| Compound | Space group | System | Theory | Cell volume per atom [A^3/atom] | lab value |
|---|---|---|---|---|---|
| MgSiO3 post-perovskite | Cmcm | -1% uniaxial strain along [010] | PET-OMat-S (machine-learned potential) | 8 | unstrained MgSiO3 (Pbca): volume = 10.43 Å³/atom (diffraction) |